1. ordered CdTe₀.₂₅Se₀.₂₅S₀.₅ in Cm, no. 8: revPBE elastic Debye temperature 174.2 K
2. SnGe₅Se₆ in Pm, no. 6, (001)-plane biaxial strain: -0.5%: PBEsol lattice constant a 4.010 Å, lattice constant b 11.87 Å, lattice constant c 5.691 Å, density 5.859 g/cm³, mean distance to the nearest neighbour 2.665 Å, shortest distance from Se to its first shell of neighbours 2.632 Å
3. CuBS2 in I-42d: PBEsol calculated band gap 1.63 eV [experiment: band gap = 3.61 eV (powder, UV-Vis diffuse reflectance)]
4. zinc-blende ZnS in F4̄3m, no. 216, +1.5% strain along the [111] axis, no transverse cell relaxation: GW (G0W0 from PBE) calculated band gap 3.23 eV [experiment: unstrained ZnS (zinc blende, F-43m): band gap = 3.68 eV (direct, bulk)]
5. Hf₂TiS₆, 2D form, +0.5% in-plane biaxial strain: PET-MAD-S 1.6 (machine-learned potential) energy relative to the unstrained cell 0.491 meV/atom, mean in-plane stress, positive in tension 0.420 N/m
6. ordered Ge₀.₇₅Si₀.₂₅O₂ in C2/m, no. 12: WC calculated smallest direct gap 2.339 eV
7. ordered Sc₀.₅In₀.₅N in P4/mmm, no. 123: PBEsol elastic constant C33 309.7 GPa, elastic constant C44 129.9 GPa
8. ordered Hf₀.₅Ti₀.₅Si in P2₁/m, no. 11, (001)-plane biaxial strain: -1.6%: PBEsol calculated band gap 0.00 eV
9. ZnSiO₃ (zinc metasilicate) in Imm2, no. 44, ε_[100] = -1.2%, uniaxial: PBEsol mean electron mass 0.34 electron masses
10. TiPtZn₂ in Fm3̄m, no. 225: MACE-MPA-0 (machine-learned potential) bulk modulus 140 GPa
11. Ruddlesden–Popper Li₂SrNb₂O₇ in I4/mmm, no. 139, ε_[001] = +0.5%, uniaxial: PBE mean transverse strain -0.081 %
12. Li₈O₃S in P4̄2m, no. 111: PBE hole mass (harmonic mean over directions) 1.641 m_e
13. ordered In₀.₅Ga₀.₅P₀.₇₅Sb₀.₂₅ in Amm2, no. 38, at the lattice parameters of In₂Ga₂As₃Sb: HSE06 calculated band gap 0.00 eV
14. karrooite (MgTi2O5) in Cmcm, -2% biaxial strain in the (100) plane: PET-OMAD-S (machine-learned potential) volume 11.0 Å³ per atom [experiment: unstrained MgTi2O5 (Cmcm): volume = 11.37 Å³/atom (diffraction)]
15. PtNi₃Si₄ in Pm, no. 6, ε_[010] = +1.5%, uniaxial: CHGNet 0.3.0 (machine-learned potential) energy relative to the unstrained cell 0.467 meV/atom, uniaxial stress, positive in tension 0.870 GPa
16. TaCrN2 in P3m1: PBE lattice constant a 3.149 Å, lattice constant c 5.502 Å, density 9.168 g/cm³, mean distance to the nearest neighbour 1.930 Å
17. NbReS₄ in P6̄m2, no. 187: LDA density of states within about 0.2 eV of the Fermi level 0.717 states/eV per atom, largest spin moment on one atom 0.000 μB
18. TaNb₅N₆ in Cm, no. 8, ε_biax = +3% in the (001) plane, all other strains zero: LDA density of states within about 0.4 eV of the Fermi level 0.227 states/eV per atom
19. NbSe₂ (niobium diselenide), 2D form, +1% in-plane biaxial strain: GFN1-xTB (tight binding) (remark: without LO-TO splitting) top optical phonon 257 cm⁻¹
20. GeGa₄Te₇ in P3̄m1, no. 164, -3% strain along the [11̄00] axis, no transverse cell relaxation: rev-vdW-DF2 (remark: doubtful) density of states within about 0.4 eV of the Fermi level 0.467 states/eV per atom, energy relative to the unstrained cell 6.463 meV/atom
21. VAlO₃ in R32, no. 155, ε_[112̄0] = +1%, uniaxial: revPBE density of states within about 0.2 eV of the Fermi level 0.502 states/eV per atom, spin polarisation near the Fermi level 100 %, largest spin moment on one atom 1.820 μB
22. MnMoGe2 in P21, +2% biaxial strain in the (001) plane: PBE longest distance from Ge to its first shell of neighbours 3.170 Å, strain normal to the (001) plane -1.286 %
23. Ba₂PbHfO₆ in P4/mmm, no. 123: SevenNet-0+D3(BJ) (machine-learned potential) elastic constant C44 70.66 GPa
24. ordered InP₀.₂As₀.₈ in I4̄m2, no. 119: PBEsol energy of formation -0.19 eV per atom